First-principles data

With GGA-PBE, we obtain for monoclinic Al2Ga4P3As3 (space group Cm, monoclinic) a formation energy of -0.43 eV/atom.

With WC, we obtain for the point defect Nb(W) (site 2 of 3) in monoclinic WMoSi4 (space group P2, monoclinic) (1 in 6) (remark: doubtful: it includes the strain energy of another functional's geometry) a substitution energy of -0.93 eV.

Calculations on tetragonal SrCaScVO6 (space group I-4, tetragonal) with PET-MAD-S 1.6+D3(BJ) (machine-learned potential) yield a volume of 11.7 Å³/atom.

Calculations on monoclinic SnGe2Si9 (space group Cm, monoclinic) with GGA-PBEsol yield a mean distance from Ge to its 4 nearest neighbours of 2.386 Å and a mean distance from Sn to its 4 nearest neighbours of 2.544 Å.

With GGA-PBE, we obtain for a neutral P vacancy (site 3 of 6) in In5AlP6 (space group P3m1) (36-atom cell) a mean outward shift of the defect site's first shell of neighbours of -0.068 Å and a largest shift of a host atom of 0.706 Å.

With MACE-MPA-0 (machine-learned potential), we obtain for trigonal TiGeCSi (space group P3m1, trigonal) (remark: doubtful: it relaxed to a cell whose proportions differ from the given one's by over 8%) a shear modulus (Hill average) of 29.38 GPa, a Young's modulus (Hill average) of 80.67 GPa, an elastic constant C11 of 158.2 GPa, an elastic constant C12 of 102.0 GPa, an elastic constant C13 of 80.20 GPa and an elastic constant C33 of 126.3 GPa.

With MACE-MPA-0 (machine-learned potential), we obtain for the point defect W(Ti) (site 2 of 3) in rhombohedral HfTi3C3N (space group R3m, rhombohedral) (1 in 12) a substitution energy of 1.11 eV.

Calculations on the neutral point defect Va(N) (next to 1 Ge and 2 Si) in rhombohedral Ge3Si3N8 (space group R3, rhombohedral) (28-atom cell) with GGA-PBEsol yield a net spin moment of the cell of 1 μB and a largest spin moment on one atom of 0.192 μB.

Calculations on the point defect Pb(In) (next to 4 Sb) in trigonal In3PSb2 (space group P3m1, trigonal) (1 in 12) with GGA-PBEsol yield a substitution energy of 0.89 eV.

Calculations on the (010) surface of thenardite (Na2SO4) (space group Fddd) (4.8 Å film) with MACE-MPA-0 (machine-learned potential) yield a surface energy of 0.33 J/m2.

With HSE, we obtain for the point defect Cu(Cd) in tetragonal CdAl2O4 (space group I41/amd, tetragonal) (1 in 4) a computed widest gap near the Fermi level of 2.744 eV, a computed gap between filled and empty levels of 0.000 eV, a net spin moment of the cell of 1 μB and a largest spin moment on one atom of 0.635 μB.

With GGA-PBE, we obtain for a (110)-oriented surface of monoclinic HfTiSi2 (space group P21/m, monoclinic) (12.0 Å film) a mean distance to the nearest neighbour of 2.513 Å, a distance between the film's outermost nuclei of 10.82 Å and a shortest distance between two atoms of 2.377 Å.

With LDA, we obtain for a freestanding sheet of monoclinic W2SSe3 (space group P21/m, monoclinic) (2 layers) an ionization energy of 5.50 eV.

With MACE-MPA-0 (machine-learned potential), we obtain for In3GaTe2Se2 (space group C2) a volume of 31.9 Å³/atom.

Calculations on a (10-10)-oriented surface of hexagonal GaP (10.0 Å film) with GGA-PBEsol yield an electron affinity of 3.89 eV. In experiments on GaP (F-43m), the electron affinity is 3.8 eV.

Calculations on trigonal K3NaTe2O6 (space group P-3, trigonal) with MACE-MPA-0 (machine-learned potential) yield a volume of 19.2 Å³/atom.

With PBE+D3(BJ), we obtain for the neutral point defect Va(S) (site 5 of 6) in monoclinic WMo3S6Se2 (space group Cm, monoclinic) (24-atom cell, from the pure elements) a formation energy of 3.37 eV.

Calculations on the point defect Ga(Ge) in cubic V6OsGe (space group Pm-3, cubic) (1 in 4) with GGA-PBE yield a lattice constant a of 4.775 Å, a mean distance from the doped site to its 12 nearest neighbours of 2.686 Å and a change in volume per atom of 0.093 %.

With HSE06@PBE, we obtain for tetragonal SiSe2 (space group I-42d, tetragonal) a computed band gap of 3.36 eV. Experimentally, SiSe2 (phase not stated) has a band gap of 2.4 eV.

With HSE, we obtain for monoclinic Ge2Si5 (space group Cm, monoclinic) (remark: doubtful: the step to a band edge, which was taken from another method's bands, may not hold here) a computed widest gap near the Fermi level of 1.240 eV and a computed gap between filled and empty levels of 1.240 eV.

Calculations on a (001)-oriented surface of fcc Zr (8.9 Å film) with GGA-PBEsol yield a work function of 4.03 eV. Measurements on Zr (phase not stated) find a work function of 4.12 eV (Richardson plot, bulk metal, thermionic emission).

With GGA-PBEsol, we obtain for Cd substituting for In in CuInSe2 (space group P3m1) (under +1% of biaxial strain in the (0001) plane (on the ordered crystal's own axes), 11.1% Cd) a lattice constant a of 4.108 Å, a lattice constant c of 6.688 Å, a mean distance from the doped site to its 4 nearest neighbours of 2.659 Å and a change in volume per atom of 0.111 %.

Calculations on the (11-20) surface of SnSi5 (space group P3m1) (7.9 Å film, hydrogen-capped) with GGA-PBEsol yield an electron affinity of 3.58 eV.

Calculations on trigonal Cd4SeTe3 (space group P3m1, trigonal) with PBE0@PBE yield a computed widest gap near the Fermi level of 1.806 eV and a computed gap between filled and empty levels of 1.806 eV.

With GGA-PBE, we obtain for a (100)-oriented surface of orthorhombic MgNi2P (space group Pnma, orthorhombic) (6.4 Å film) a density of states within about 0.2 eV of the Fermi level of 0.383 states/eV per atom.

With r²SCAN, we obtain for orthorhombic MnWCoNi (space group Fmmm, orthorhombic) (remark: doubtful: it includes the strain energy of another functional's geometry) an energy of mixing from Mn2CoNi and W2CoNi in the Pmmm structure of -50.03 meV/atom.

With GGA-PBE, we obtain for double perovskite Sr2AlTaO6 a static dielectric constant of 26.9. As measured, it has a static permittivity of 11.78 (cubic, ordered).

Calculations on rhombohedral Ge3Si (space group R-3m, rhombohedral) with GGA-PBE yield a computed widest gap near the Fermi level of 0.278 eV and a computed gap between filled and empty levels of 0.278 eV.

Calculations on monoclinic Sc3In3Y2N8 (space group Pm, monoclinic) with optB88-vdW yield a mean electron effective mass of 0.22 m_e.

With HSE, we obtain for a (110)-oriented surface of orthorhombic TiSnS4 (space group Imma, orthorhombic) (12.5 Å film) an ionization energy of 6.58 eV.

Calculations on Se substituting for Sb (site 2 of 7) in In2Ga4AlSb7 (space group R3m) (14.3% Se) with optB88-vdW yield a computed gap between filled and empty levels of 0.000 eV.

With r2SCAN+D3(BJ), we obtain for tetragonal ZrAl3 a computed band gap of 0.00 eV. Experiment gives ZrAl3 (I4/mmm) a band gap of 0 eV (tetragonal, a metal, no gap).